tetragonal ZrNbO4 (P4/mmm, No. 123), +2.4% strain applied along the [110] axis by DFT (LDA) => average DOS within approximately ±0.2 eV of the Fermi level 0.701 states/eV per atom
CrVO4 (P-421m), +2.4% biaxial strain in the (100) plane by DFT (r2SCAN) (remark: doubtful: so small a gap may close between the k-points) => calculated band gap 0.09 eV [measured: unstrained CrVO4 (phase II): band gap = 2.6 eV]
L12 FePt3 by DFT (PBE) (remark: not the ground state) => magnetic moment 1.03 μB/atom [measured: Fe0.25Pt0.75 (alloy, Fm-3m): saturation moment per atom = 0.94 μB (4.2 K, magnetization)]
Ga4PAs3 (Amm2) by DFT (PBEsol) => volume 22.0 Å³/atom